Computed values

crystal & symmetry & system & functional & result & measured \\
\hline
Heusler Co₂FeSi & - & +3% uniaxial strain along [111], other dimensions held & DFT (PBEsol) & D(E) averaged from about 0.2 eV below to about 0.2 eV above EF 1.219 states/eV per atom; average Fermi velocity 2.085 10⁵ m/s; spin polarization near the Fermi level -69.69 %; maximum atom-resolved spin moment 2.720 μB; magneto-crystalline anisotropy energy per atom (positive values indicate an easy axis) 0.029 meV atom⁻¹; uniaxial magnetocrystalline anisotropy constant Ku (positive for easy axis) 0.420 MJ/m³ & unstrained Co2FeSi (L2_1 full Heusler, Fm-3m): ordered moment = 2.6 μB (for Fe, 300 K, XMCD at L2) \\
CoGaAl₂ & Cmcm & - & WC & D(E) averaged from about 0.2 eV below to about 0.2 eV above EF 0.385 states/eV per atom & - \\
LiNbPt₂ & P4/mmm & -1% biaxial strain in the (001) plane & WC & D(E) averaged from about 0.2 eV below to about 0.2 eV above EF 0.614 states/eV per atom & - \\
Ta3Nb3In2 & I4mm & - & AM05 & D(E) averaged from about 0.2 eV below to about 0.2 eV above EF 0.594 states/eV per atom & - \\
In3Te4 & R-3m & -3% uniaxial strain along [0001] & TM & D(E) averaged from about 0.2 eV below to about 0.2 eV above EF 0.216 states/eV per atom & - \\
MgSn2P2 & R-3m & - & PBEsol+SOC & D(E) averaged from about 0.2 eV below to about 0.2 eV above EF 0.276 states/eV per atom & - \\
Si₅Sn & Cmmm & - & AM05 & D(E) averaged from about 0.2 eV below to about 0.2 eV above EF 0.464 states/eV per atom & - \\
TaCr3Al2C2 & P3m1 & - & hybrid DFT (HSE06) & D(E) averaged from about 0.2 eV below to about 0.2 eV above EF 0.311 states/eV per atom; isotropic shear modulus μ (Hill approximation) 149.5 GPa; modulus of elasticity (Hill average) 362.3 GPa; second-order elastic constant C11 401.4 GPa; second-order elastic constant C12 99.85 GPa; second-order elastic constant C13 131.6 GPa & - \\